First-principles data

crystal & symmetry & system & method & remark & result & measured \\
\hline
MgNi₂Ga & Fm3̄m & in the MgPd₂Ga lattice & r²SCAN & - & bulk modulus 53 GPa & - \\
NbIr & P2/m & - & BEEF-vdW & - & calculated band gap 0.00 eV & NbIr (phase not stated): band gap = 0 eV (a metal, no gap) \\
Mo₄Cu₃Ni₃ & P3m1 & in the Mo₄Ru₃Ni₃ lattice & optPBE-vdW & - & density of states within about 0.2 eV of the Fermi level 0.880 states/eV per atom; largest spin moment on one atom 0.001 μB & - \\
KTiCl₃ & P6₃/mmc & - & SCAN & - & density of states within about 0.2 eV of the Fermi level 0.392 states/eV per atom; spin polarisation near the Fermi level 85.35 %; largest spin moment on one atom 0.954 μB & - \\
La₂PdNiBi₂ & P6̄m2 & - & HSE & - & calculated band gap 0.00 eV & - \\
CuTiN2 & Pnma & - & HSE & - & calculated band gap 0.00 eV & - \\
BiTe & Fm-3m & -1.5% biaxial strain in the (001) plane & r²SCAN & - & volume 33.0 Å³/atom & unstrained BiTe (Fm-3m): volume = 33.85 Å³/atom (diffraction) \\
Li₂HgSiSe₄ & Aem2 & - & HISS & doubtful: it includes the strain energy of another functional's geometry & energy relative to the I-42m order -0.567 meV/atom & - \\